DFT results

With Stillinger-Weber (force field), we obtain for hexagonal SZn (-1.5% uniaxial strain along [1-100]) a volume per atom of 20 A^3/atom. As measured, unstrained SZn (P63mc) has a volume of 19.81 Å³/atom (diffraction).
Calculations on Ag3Bi2SbS6 (space group P-3m1) with LDA yield an E_form of -0.3 eV per atom.
With GGA-PBEsol, we obtain for half-Heusler ScPtSb (space group F-43m) a lowest optical phonon frequency at Γ (imaginary shown as negative) of 158.2 cm-1.
Calculations on N2O2WZr (space group Cm) with GGA-PBE yield a direction-averaged hole mass m_h (harmonic mean) of 0.869 m_e.
Calculations on BiGeSb3Te7 (space group P3m1) (-1.5% biaxial strain in the (0001) plane) with PBE0@PBE (remark: doubtful: the step to a band edge, which was taken from another method's bands, may not hold here) yield a theoretical energy gap of 1.2 eV.
Calculations on Na2NbO6Ta (space group R3) with GGA-PBEsol yield a volume per atom of 12 A^3/atom.
Calculations on CrTi2HfN4 (space group P2/m) with LDA yield a total magnetic moment per atom of 0.1 μ_B/atom.
Calculations on In3GaN4 (space group Cm) (-2.4% biaxial strain in the (100) plane) with GGA-PBEsol yield a maximum distance from Ga to its first-shell neighbors of 1.996 Å and a (100) out-of-plane strain of 1.683 %.
Calculations on cubic double perovskite CrO6ReSr2 (+1% biaxial strain in the (001) plane) with MACE-MPA-0 (machine-learned potential) yield a volume per atom of 13 A^3/atom.
Calculations on AlCScV (space group P-6m2) (-3% uniaxial strain along [11-20]) with PET-OMat-S (machine-learned potential) yield an E_strained − E_unstrained of 7.417 meV atom⁻¹ and a uniaxial stress (+ tensile, − compressive) of -5.552 GPa.
Calculations on Ca2NbO6Ru (space group P4/mmm) with PW91 (remark: doubtful) yield a degree of spin polarisation around E_F of -51.81 %.
With r²SCAN, we obtain for TiNbN2 (space group C2/m) a theoretical energy gap of 0.0 eV.
Calculations on ordered Ge2.5Si0.5N4 (space group R-3m) with LDA yield a CBM effective mass of 0.39 m_e.
Calculations on SnSi2O6 (space group C2) (+2.4% biaxial strain in the (100) plane) with HSE06@PBE yield a theoretical lowest direct bandgap of 5.381 eV.
Calculations on NaNdZr2O6 (space group Fm-3m) with MACE-MPA-0 (machine-learned potential) yield an E_form of -3.1 eV per atom.
Calculations on BaCaHf2O6 (space group P4/mmm) (at 5 GPa) with GGA-PBE yield a volume per atom of 14 A^3/atom.